Calculations on 6H-SiC [P63mc] with rev-vdW-DF2 yield a bulk modulus K of 215 GPa. Experiment gives it a bulk modulus of 222 GPa (6H, ceramic, representative of fully dense polycrystal). With PET-OMat-S (machine-learned potential), we obtain for AgCuNi2 [Amm2, No. 38] a bulk modulus K of 146 GPa. With MACE-MPA-0 (machine-learned potential), we obtain for Ru2TaTi [P4/mmm, No. 123] a bulk modulus K of 225 GPa. With PBE+D3(BJ), we obtain for B2NP [P-6m2, No. 187] a bulk modulus K of 90 GPa. Calculations on Mg3B5C [Amm2, No. 38] with PET-OMAD-S (machine-learned potential) yield a bulk modulus K of 163 GPa. Calculations on ZB indium(III) phosphide with AM05 yield a bulk modulus K of 65 GPa. Experiment gives it a bulk modulus of 72 GPa (zincblende). Calculations on ordered HfVSi1.5Ge0.5 [Pm, No. 6] with PET-MAD-S 1.6 (machine-learned potential) yield a bulk modulus K of 152 GPa. Calculations on Sn6Ni2Co [I4/mmm, No. 139] with SevenNet-0 (machine-learned potential) yield a bulk modulus K of 83 GPa. Calculations on Sn2CuAgNi4 [R-3m, No. 166] with MACE-MPA-0 (machine-learned potential) yield a bulk modulus K of 141 GPa. With SevenNet-l3i5 (machine-learned potential), we obtain for hcp aluminium a bulk modulus K of 74 GPa. Experiment gives Al (Fm-3m) a bulk modulus of 75 GPa (293 K). With DFT-PBE, we obtain for Zn3CaO4 [Amm2, No. 38] a bulk modulus K of 100 GPa. With PET-OMAD-S (machine-learned potential), we obtain for WZr3HfC5 [R3m, No. 160] a bulk modulus K of 246 GPa. With DFT-PBEsol, we obtain for ordered Sn0.5Ge0.5S0.5Te0.5 [R3m, No. 160] a bulk modulus K of 43 GPa. With MACE-MPA-0 (machine-learned potential), we obtain for rock-salt indium(III) arsenide a bulk modulus K of 63 GPa. Experiment gives InAs (Fm-3m) a bulk modulus of 40.6 GPa (6-coordinate, high-pressure phase). Calculations on cubic gallium(III) nitride (at 4 GPa) with PBE+D3(BJ) yield a bulk modulus K of 195 GPa. As measured, GaN (wurtzite, P63mc) at ambient pressure has a bulk modulus of 195 GPa. Calculations on LiCrO2 [C2/m] with PET-OMat-S (machine-learned potential) (remark: doubtful) yield a bulk modulus K of 122 GPa. Experimentally, LiCrO2 (R-3m) has a bulk modulus of 161 GPa (powder, 300 K, synchrotron X-ray diffraction in a diamond anvil cell with neon). Calculations on HfMg2GeO6 [R3, No. 146] with SevenNet-l3i5 (machine-learned potential) yield a bulk modulus K of 147 GPa. With PBE+D3(BJ), we obtain for BiTe [P-3m1] a bulk modulus K of 41 GPa. With DFT-PBE, we obtain for ZnMg2Li [Fm-3m, No. 225] a bulk modulus K of 41 GPa. With PET-MAD-S 1.6 (machine-learned potential), we obtain for NaSr2CBr [P4mm] a bulk modulus K of 21 GPa. With PET-MAD-S 1.6 (machine-learned potential), we obtain for Nb4ZrC2N3 [R-3m, No. 166] a bulk modulus K of 252 GPa. Calculations on Zn5BeS5Te [P3m1, No. 156] with MACE-MPA-0 (machine-learned potential) yield a bulk modulus K of 67 GPa. With DFT-PBE, we obtain for palladium(II) sulfide [P4_2/mmc, No. 131] a bulk modulus K of 98 GPa. With DFT-PBE, we obtain for ZrSnO3 [Pm-3m, No. 221] a bulk modulus K of 157 GPa. Calculations on BaSrHf2O6 [Fm-3m] with MACE-MPA-0 (machine-learned potential) yield a bulk modulus K of 162 GPa. With revPBE, we obtain for elemental silicon-I a bulk modulus K of 86 GPa. When it is measured, the bulk modulus is 99 GPa (diamond). With MACE-MPA-0 (machine-learned potential), we obtain for AlGaScInO6 [R3, No. 146] a bulk modulus K of 183 GPa. With SevenNet-l3i5 (machine-learned potential), we obtain for AlNiIrCu [R3m, No. 160] a bulk modulus K of 195 GPa. With SevenNet-l3i5 (machine-learned potential), we obtain for ordered In0.5Ga0.5AlS3 [R3, No. 146] a bulk modulus K of 88 GPa. With PET-OMat-S (machine-learned potential), we obtain for HgZn4Te5 [I-4] a bulk modulus K of 41 GPa. With DFT (LDA), we obtain for Hg3S2Se [P3m1] a bulk modulus K of 63 GPa. Calculations on fluorite titania with SevenNet-l3i5 (machine-learned potential) yield a bulk modulus K of 255 GPa. In the lab, TiO2 (phase not stated) shows a bulk modulus of 203 GPa (isothermal, Birch-Murnaghan fit with K' fixed at 4.0, static compression X-ray diffraction).